DFT results

According to HSE06, InAl3P3As in P3m1 (on the lattice of InGa3P3As) has a computed minimum direct band gap of 2.377 eV.
According to PET-OMat-S (machine-learned potential), Hf2GaN in P63/mmc (+1.5% uniaxial strain along [1-100], other dimensions held) has a lowest ω_opt(Γ) (< 0 if imaginary) of 53.73 cm^-1.
At the SevenNet-0 (machine-learned potential) level, HgZn4S5 in I-4 (remark: without LO-TO splitting) shows a highest-frequency Γ mode without LO–TO splitting of 282 cm^-1.
At the N12-SX level, InYTe2 in No. 8 shows a mean atomic volume of 34.5 Å³/atom.
According to PBEsol, VPdNi2Ge2 in No. 99 (at 10 GPa) has a mean density of states in a window of roughly ±0.2 eV centred on EF of 0.877 states/eV per atom.
At the HSE06 level, MgYAuGa in No. 216 (uniaxially strained by -1% along [110]) (remark: without LO-TO splitting) shows a highest-frequency Γ mode without LO–TO splitting of 218 cm^-1.
According to HSE06, In3Ga4P6As in No. 160 (remark: without LO-TO splitting) has a highest-frequency Γ mode without LO–TO splitting of 385 cm^-1.
At the PET-OMAD-S (machine-learned potential) level, In5Ga2Sb7 in No. 119 (remark: without LO-TO splitting) shows a highest-frequency Γ mode without LO–TO splitting of 202 cm^-1.
At the PBEsol level, SnGeSe3 in No. 148 shows a computed E_gap of 0.00 eV.
According to HSE06, YSF in P-6m2 (on the lattice of YSeF) has a computed E_gap of 2.87 eV.
According to HSE06, wurtzite MgTe (+1.5% (0001) biaxial strain, out-of-plane dimension fixed) (remark: without LO-TO splitting) has a highest-frequency Γ mode without LO–TO splitting of 254 cm^-1.
According to optB86b-vdW, IrRhPt10 in No. 139 (+3% (001) biaxial strain, out-of-plane dimension fixed) has a mean density of states in a window of roughly ±0.4 eV centred on EF of 1.609 states/eV per atom.
According to LDA, TaVRu2 in No. 123 has a mean density of states in a window of roughly ±0.2 eV centred on EF of 1.483 states/eV per atom and a ⟨vF⟩ of 3.319 10⁵ m/s.
At the Stillinger-Weber (force field) level, Cd3ZnTe3S in No. 25 (uniaxially strained by -1% along [001]) shows a strain energy of 0.426 meV atom⁻¹ and an applied uniaxial stress (σ > 0 for tension) of -0.458 GPa.
According to vdW-DF3-opt2, Ca3Al2O6 in I4/mmm (at 6 GPa) has a mean atomic volume of 11.1 Å³/atom. Experiment gives Ca3Al2O6 (Pm-3m) at ambient pressure a volume of 13.43 Å³/atom (diffraction).
According to PET-MAD-S 1.6 (machine-learned potential), Y4AsBi3 in No. 65 has a bulk modulus K of 55 GPa.